C8Br8O2Te2 (P-1) by r2SCAN+D4 (remark: doubtful: it includes the strain energy of another functional's geometry) → E_f 0.06 eV/atom
Zn2Hg2SSe3 (P-421m) by LDA → E_f -0.44 eV/atom
InCu5F8 (C2/m) by PET-MAD-S 1.6 (machine-learned potential) (remark: doubtful: it relaxed to a cell whose proportions differ from the given one's by over 8%) → E_f -1.53 eV/atom
ScInCr2O8 (P-3m1) by PBEsol → E_f -2.09 eV/atom
Ag3RhLa4 (Pmm2) by r2SCAN → E_f -0.40 eV/atom
MnTi7Ta4Hf4 (P-43m) by PBEsol → E_f 0.08 eV/atom
Ga4Zr3 (Immm) by LDA (remark: doubtful: it includes the strain energy of another functional's geometry) → E_f -0.63 eV/atom
PdIr3Ce2Si4 (P-4m2) by SevenNet-0 (machine-learned potential) → E_f -1.03 eV/atom
titanium(II) telluride (P-6m2) by OFR2 → E_f -0.70 eV/atom
SnSc2N3 (P-3m1) by PBEsol → E_f -1.18 eV/atom
As2PTe3 (P-3m1) by LDA (remark: doubtful: it includes the strain energy of another functional's geometry) → E_f 0.06 eV/atom
cubic perovskite rubidium lead trichloride by PBEsol → E_f -1.49 eV/atom
Ti3VC3 (Cmcm) by MACE-MPA-0 (machine-learned potential) → E_f -0.77 eV/atom
GaCu2Sc2 (P4/mbm) by PET-MAD-S 1.6 (machine-learned potential) → E_f -0.42 eV/atom
PtNi2In4 (R-3m) by r2SCAN → E_f -0.23 eV/atom
Mn8ReW3 (P3m1) by OFR2 → E_f -0.10 eV/atom
barium digermanate (C2/m) by r2SCAN → E_f -2.18 eV/atom
ordered Cs2AuAs0.5Sb0.5 (Amm2) by PBEsol → E_f -0.49 eV/atom
Zn3Pb2STe4 (R3m) by PET-MAD-S 1.6 (machine-learned potential) → E_f -0.46 eV/atom
CoPt2Ni5 (I4/mmm) by MS0 (remark: doubtful: it includes the strain energy of another functional's geometry) → E_f -0.09 eV/atom
Cr2La2C3 (C2/m) by PBEsol → E_f -0.22 eV/atom
ordered Hf0.5Zr0.5Co2 (F-43m) by optB86b-vdW (remark: doubtful: it includes the strain energy of another functional's geometry) → E_f -0.39 eV/atom
Mo2NbSi3C6 (P3m1) by HSE06 (remark: doubtful: it includes the strain energy of another functional's geometry) → E_f 0.10 eV/atom
GaNiCoTa (F-43m) by PBEsol → E_f -0.35 eV/atom
Ta2SiGe3 (C2) by RPA@r2SCAN → E_f -0.24 eV/atom
GaHf2C (R3m) by r2SCAN+SOC → E_f -0.84 eV/atom
Al2GaC (R-3m) by vdW-DF3-opt2 (remark: doubtful: it includes the strain energy of another functional's geometry) → E_f -0.04 eV/atom
uranium monobismuthide (Pm-3m) by PBEsol → E_f 0.25 eV/atom [experimental value: UBi (Fm-3m): formation enthalpy -117.2 kJ/mol (298.15 K, National Bureau of Standards selected thermochemical value)]
Zn2Al2Te5 (P-3m1) by r2SCAN+D3(BJ) → E_f -0.39 eV/atom
BaRh3Sn2 (P6/mmm) by AM05 → E_f -0.54 eV/atom
GaCo6Fe5 (Immm) by MACE-MPA-0 (machine-learned potential) → E_f -0.11 eV/atom
TiCaSrO4 (Cmcm) by MACE-MPA-0 (machine-learned potential) → E_f -3.19 eV/atom